Computed values

Si at the As position in Co2AsO4Cl in No. 11 (1 in 4) was studied in vdW-DF-cx, where its net magnetic moment of the simulation cell (spin only) equals 25 Bohr magnetons and its largest on-site spin moment equals 2.651 Bohr magnetons.

Si2Ge in P43212 was studied in Tersoff (force field), where its C44 equals 27.03 GPa, its isotropic Poisson ratio (VRH) equals 0.207, its estimated Vickers hardness (empirical correlation) equals 4.011 GPa, its longitudinal acoustic velocity (polycrystalline average) equals 4.407 km/s, its speed of sound (shear waves, polycrystal) equals 2.678 km/s and its Debye temperature ΘD from the average sound velocity equals 328.7 K.

GaIn2As2Sb in No. 119 was studied in HSE06 (remark: doubtful: the gap is so narrow that the bands may be inverted), where its mh* (harmonic average over directions) equals 0.047 m0.

Within HSE06, Ga at the Zn position (next to 6 La and 3 Mg) in ZnLaMg in No. 157 (1 in 9) is found to have an energy of substitution of -0.86 eV.

When undoped YCuO2 (phase not stated) is measured, the optical gap is 3.5 eV. Mn substituting for Cu in delafossite YCuO2 in R-3m (1 in 7) was studied in HSE06, where its theoretical largest energy gap near the Fermi level equals 1.825 eV, its theoretical energy separation between the highest filled and lowest empty states equals 1.825 eV, its net magnetic moment of the simulation cell (spin only) equals 4 Bohr magnetons and its largest on-site spin moment equals 3.645 Bohr magnetons.

WAl2O6(11-20) in No. 162 (9.5 Å film) was studied in HSE06, where its conduction band minimum below the vacuum level equals 4.53 eV.

Experiment gives CuInS2 (I-42d) a band gap of 1.53 eV (bulk). Within HISS, CuInS2 in Pna21 is found to have a theoretical minimum direct band gap of 1.862 eV.

Neutral interstitial Sn in La2Pd6BSn in No. 12 (30-atom cell) was studied in PBEsol, where its DOS near EF (about ±0.4 eV) equals 0.471 states/eV per atom.

Experiment gives Pb3Sc5 (P63/mcm) a = 8.467, c = 6.158 Å (diffraction). Pb3Sc5 in No. 193 was studied in r2SCAN, where its a-axis length equals 8.518 Å and its length of lattice vector c equals 6.194 Å.

V5MnFe4 in P4/mmm was studied in PBEsol, where its a-axis length equals 2.838 Å, its length of lattice vector c equals 14.18 Å, its ρ equals 7.750 g/cm3, its average nearest-neighbour interatomic distance equals 2.454 Å and its minimum distance between any two atoms equals 2.448 Å.

Within r2SCAN, Bi2HgCaBa(010) in No. 36 (9.3 Å film) is found to have a surface energy of 0.49 J m-2.

MgBaS2 in No. 62 was studied in HISS+SOC, where its CBM effective mass equals 0.48 m0.